formula	space group	system	observed	method	result
Na2AgIn3S6	C2/m	-	-	r2SCAN+D4	direction-averaged hole mass mh (harmonic mean) 0.496 m₀; Voigt–Reuss–Hill shear modulus 32.94 GPa; aggregate Young's modulus Y (VRH) 84.04 GPa; formation energy referenced to the R-3m phases of NaInS2 and AgInS2 -0.719 meV/atom; VRH Poisson's ratio 0.276; longitudinal wave speed cL in a polycrystal 4.752 km/s
WSeS	P-6m2	Mo substituting for W (next to 6 Se), 1 in 12	WSeS (P3m1): optical gap 1.9 eV (film, 1 layer, 0 K, photoluminescence)	HSE06@PBE	calculated maximum bandgap in the neighbourhood of the Fermi energy 0.991 eV; calculated energy gap between occupied and unoccupied states 0.991 eV